BeSiAsP (Cc), lithium on the beryllium site, at the defect's most favorable μ limit | r²SCAN with HSE06 band edges | charge-state 0 formation energy (E$_F$ at the VB maximum) 1.75 eV | charge-state -1 formation energy (E$_F$ at the VB maximum) 1.80 eV
LaGeBO$_5$ (P3$_1$), lanthanum vacancy | r²SCAN with HSE06 band edges (remark: further charges may be stable) | unpaired electron count at charge +1 0.00 | unpaired electron count at charge -1 0.00 | unpaired electron count at charge -2 1 | unpaired electron count at charge -3 0.00
GaAs, S$_{i}$ migration, charge state 0 | HSE06 | migration barrier in all three dimensions 0.87 eV
Sr4Ir6O19 (I23) | r²SCAN | magnetization M 0.00 Bohr magnetons per atom
Cs$_2$Li$_3$GaO$_4$ (Ibam), (0 1 1)-oriented surface, Li termination above O | r²SCAN | γ$_{surf}$ 0.63 J/m2
NiCu3 (I4/mmm), neutral Ni vacancy, Ni-rich | r²SCAN | formation energy without structural relaxation 0.94 eV | total magnetic moment change ΔM 0.0 Bohr magnetons
Zn3Ta2O8 (C2/c) | r²SCAN | volume 12.2 Å^3/atom; vs expt.: volume = 12.26 Å³/atom (diffraction)
Sc$_2$Se$_3$ (Fddd), interstitial selenium, at the defect's most favorable μ limit | r²SCAN with HSE06 band edges (remark: further charges may be stable) | charge-state 0 formation energy (E$_F$ at the VB maximum) 1.57 eV
h-BN, boron–nitrogen complex (B$_{N}$–N$_{B}$) | PBE0 | binding energy E$_b$ ((B$_{N}$-N$_{B}$)$^{+1}$ formed from B$_{N}^{0}$ + N$_{B}^{+1}$, positive if bound) 5.33 eV | binding energy E$_b$ ((B$_{N}$-N$_{B}$)$^{0}$ formed from B$_{N}^{0}$ + N$_{B}^{0}$, positive if bound) 6.87 eV | binding energy E$_b$ ((B$_{N}$-N$_{B}$)$^{-2}$ formed from B$_{N}^{-2}$ + N$_{B}^{0}$, positive if bound) 8.73 eV
huanzalaite (MgWO$_4$), interstitial magnesium, at the defect's most favorable μ limit | r²SCAN with HSE06 band edges (remark: further charges may be stable) | formation energy ΔE$_f$ with the Fermi level at the center of the bandgap -0.60 eV
Cd$_3$Te$_2$Se (Cc), antisite tellurium on the cadmium sublattice, Wyckoff site 4a, x = 0.0, y = 0.24, z = 0.52 | r²SCAN+rVV10 with HSE06 band edges | 300 K emission peak width (FWHM) for capture of a CBM electron by the +1 charge state 0.32 eV
Sr$_{0.35}$Ca$_{0.65}$MoO$_4$ (I4$_1$/a), chemically disordered alloy | r²SCAN | avg. NN spacing (Ca–O) 2.48 Å | avg. NN spacing (Sr–O) 2.56 Å